{"compound": "Pd1 Sn1 Zr1", "space_group": "F-43m", "method": "DFT-PBEsol", "electron effective mass [m₀]": 0.52}
{"compound": "cubic perovskite CsCaBr3", "space_group": "Pm-3m", "method": "DFT-PBEsol", "average volume per atom [Å3/atom]": 35.8}
{"compound": "Mo1 N4 Nb3", "space_group": "P-6m2", "method": "SevenNet-0 (machine-learned potential)", "K0 [GPa]": 278}
{"compound": "K1 Li1 Te1", "space_group": "P4/nmm", "method": "PET-OMAD-S (machine-learned potential)", "average volume per atom [Å3/atom]": 29.0, "experiment": "volume = 30.12 Å³/atom (diffraction)"}
{"compound": "Ga2InN3", "space_group": "P3m1", "method": "DFT-PBE", "hole effective mass (harmonic mean over directions) [m₀]": 0.234}
{"compound": "Cl3 F1 K4", "space_group": "Pm-3m", "method": "DFT-PBE", "average volume per atom [Å3/atom]": 30.1}
{"compound": "Ge4 Si1 Sn1", "space_group": "I-4m2", "method": "LAK", "electron effective mass [m₀]": 0.05}
{"compound": "zinc-blende AlP", "space_group": "F-43m", "method": "hybrid DFT (HSE06)", "calculated electronic band gap [eV]": 2.31, "experiment": "band gap = 2.45 eV (zincblende, 298 K, indirect)"}
{"compound": "ordered Sn0.5Ge0.5", "space_group": "P63mc", "method": "optB88-vdW", "average volume per atom [Å3/atom]": 29.7}
{"compound": "C1 Ti1 W1", "space_group": "R3m", "method": "DFT (r2SCAN)", "unit cell dimension a [Å]": 3.009, "unit cell dimension c [Å]": 14.48, "mass density [g/cm^3]": 10.69, "mean nearest-neighbour (NN) spacing [Å]": 2.105}
{"compound": "Al1 N2 Y1", "space_group": "P3m1", "system": "-2% isotropic strain within the (0001) plane", "method": "DFT (LDA)", "calculated electronic band gap [eV]": 1.83}
{"compound": "ordered Hf0.5Ti1.5N", "space_group": "Amm2", "method": "DFT-PBEsol", "lowest q = 0 optical phonon frequency ν_opt (minus sign if imaginary) [cm^-1]": 65.25, "electron-phonon coupling constant λ": 0.352, "electron mean free path at 300 K [nm]": 5.687}
{"compound": "GeSiO4", "space_group": "Cmmm", "system": "on the lattice of SnSiO4", "method": "DFT-PBEsol", "electron effective mass [m₀]": 0.21}
{"compound": "N1 Ti1", "space_group": "Fm-3m", "system": "at the lattice parameters of HfN", "method": "DFT-PBEsol", "mean nearest-neighbour (NN) spacing [Å]": 2.245, "average nearest-neighbor distance at the 6-coordinate Ti site [Å]": 2.245}
{"compound": "NaCl-type ScS", "method": "DFT (r2SCAN)", "electrical resistivity at 300 K [μΩ cm]": 34.1, "experiment": "resistivity = 20 μΩ cm (300 K)"}
{"compound": "Al1 B3 N4", "space_group": "P-43m", "method": "DFT-PBEsol", "C44 [GPa]": 295.9, "VRH Poisson's ratio": 0.193, "estimated Vickers hardness (empirical correlation) [GPa]": 36.84, "polycrystalline P-wave velocity [km/s]": 13.65, "polycrystalline transverse sound velocity [km/s]": 8.419, "θD from the mean sound velocity [K]": 1448}
{"compound": "Ge1 Mg1 N2", "space_group": "R3m", "system": "-2.4% isotropic strain within the (0001) plane", "method": "PET-MAD-S 1.6 (machine-learned potential)", "strain energy per atom [meV per atom]": 14.99, "mean biaxial stress (tension positive) [GPa]": -8.907}
{"compound": "ordered Sc0.5In0.5N", "space_group": "R3m", "method": "DFT-PBEsol", "unit cell dimension a [Å]": 3.489, "unit cell dimension c [Å]": 16.88, "mass density [g/cm^3]": 5.256, "mean nearest-neighbour (NN) spacing [Å]": 2.104}
{"compound": "ordered Sc0.5Ga0.5N", "space_group": "R3m", "system": "at the lattice parameters of ScInN2", "method": "rSCAN", "hole effective mass (harmonic mean over directions) [m₀]": 0.793}
{"compound": "CrB-type VB", "method": "DFT-PBEsol", "electrical resistivity at 300 K [μΩ cm]": 9.1, "experiment": "resistivity = 35 μΩ cm (approximate)"}
{"compound": "L10 TiGa", "space_group": "P4/mmm", "method": "DFT-PBE", "heat of formation [eV atom⁻¹]": -0.46}
{"compound": "Hf3NbC4", "space_group": "Pm-3m", "method": "PET-OMAD-S (machine-learned potential)", "average volume per atom [Å3/atom]": 11.9}
{"compound": "B1 LaS", "system": "under 1.5 GPa pressure", "method": "DFT-PBEsol", "electrical resistivity at 300 K [μΩ cm]": 13.6, "experiment": "LaS (NaCl type, Fm-3m) at ambient pressure: resistivity = 30 μΩ cm"}
{"compound": "B1 ZrC", "method": "revPBE", "average DOS within approximately ±0.4 eV of the Fermi level [states/eV per atom]": 0.160}
{"compound": "ZnGeN2", "space_group": "R-3m", "system": "-0.5% biaxial strain in the (0001) plane", "method": "DFT-PBEsol", "polycrystalline transverse sound velocity [km/s]": 3.794, "θD from the mean sound velocity [K]": 597.4}
{"compound": "In3 La1", "space_group": "Pm-3m", "system": "uniaxially strained by +3% along [110]", "method": "PBE+D3(BJ)", "average volume per atom [Å3/atom]": 26.8}
{"compound": "beta-Sn", "system": "+1.6% isotropic strain within the (001) plane", "method": "DFT (r2SCAN)", "remark": "doubtful", "strain energy per atom [meV per atom]": 3.388}
{"compound": "C2 Hf1 Mo1 W1", "space_group": "R3m", "method": "DFT (LDA)", "remark": "doubtful: it includes the strain energy of another functional's geometry", "heat of formation [eV atom⁻¹]": -0.26}
{"compound": "Al2 Ge2 La1", "space_group": "P-3m1", "system": "uniaxially strained by +1% along [0001]", "method": "MACE-MPA-0 (machine-learned potential)", "average volume per atom [Å3/atom]": 22.7, "experiment": "unstrained Al2 Ge2 La1 (P-3m1): volume = 22.43 Å³/atom (diffraction)"}
{"compound": "P1 Y1", "space_group": "Fm-3m", "method": "PET-OMAD-S (machine-learned potential)", "average volume per atom [Å3/atom]": 22.0, "experiment": "volume = 22.69 Å³/atom (diffraction)"}
{"compound": "2H-SnS2", "system": "-1% isotropic strain within the (0001) plane", "method": "PET-OMat-S+D3(BJ) (machine-learned potential)", "strain energy per atom [meV per atom]": 2.445, "mean biaxial stress (tension positive) [GPa]": -1.755}
{"compound": "Cs2HfI6", "space_group": "Fm-3m", "method": "HSE06@PBE", "calculated electronic band gap [eV]": 3.29}